DFT results

Experiment gives unstrained CdS (P63mc) a band gap of 2.42 eV (bulk).
Task: estimate the DFT-PBE result for wurtzite CdS (P6₃mc) (+6.75% shear strain between [0001] and [1-100]).
Answer: calculated bandgap energy 1.00 eV

Measurements on unstrained Cr2CdS4 (spinel, Fd-3m) find an optical gap of 1.6 eV (298 K).
Q: What does hybrid DFT (HSE06) give for spinel Cr₂CdS₄ (-0.5% biaxial strain in the (001) plane)?
A: The calculated bandgap energy is 1.95 eV.

Q: What does GW (G0W0 from PBEsol) give for layered NbLiO₂ (+2% biaxial strain in the (0001) plane)?
A: The calculated bandgap energy is 2.28 eV.

Q: What does DFT-PBEsol give for VZrSiGe (Pmm2) (+2.4% biaxial strain in the (001) plane, other dimensions held)?
A: The calculated bandgap energy is 0.00 eV.

Task: estimate the hybrid DFT (HSE06) result for YLaO₃ (P3m1) (at 5 GPa).
Answer: calculated bandgap energy 5.54 eV

In experiments on HGaO2 (Pnma), the band gap is 4.9 eV (nanostructure, UV-vis absorption).
Task: estimate the TPSS result for beta-HGaO2 (Pmn21).
Answer: calculated bandgap energy 3.56 eV

As measured, SiO2 (P3221) has a band gap of 9.0 eV (quartz, approximate).
Task: estimate the hybrid DFT (HSE06) result for low quartz (SiO₂).
Answer: calculated bandgap energy 7.74 eV

Experimentally, unstrained LaPd2As2 (ThCr2Si2 type, collapsed tetragonal, I4/mmm) has a band gap of 0 eV (a metal, no gap).
Task: estimate the DFT-PBE result for LaPd2As2 (I4/mmm) (+4.5% biaxial strain in the (001) plane).
Answer: calculated bandgap energy 0.00 eV

Task: estimate the DFT-PBEsol result for In₃CoLu₂ (P6₃/mmc).
Answer: calculated bandgap energy 0.00 eV

Task: estimate the rev-vdW-DF2 result for ordered In₀.₅Sc₀.₅N (P3m1) (+1% uniaxial strain along [1-100]).
Answer: calculated bandgap energy 1.30 eV

When unstrained AlN (hexagonal) is measured, the band gap is 6.2 eV (300 K, direct).
Task: estimate the rSCAN result for AlN (P6₃mc) (on the lattice of NbN).
Answer: calculated bandgap energy 2.51 eV

Q: What does DFT-PBE give for GeSi₂O₆ (C222) (on the lattice of TiSi2O6)?
A: The calculated bandgap energy is 3.92 eV.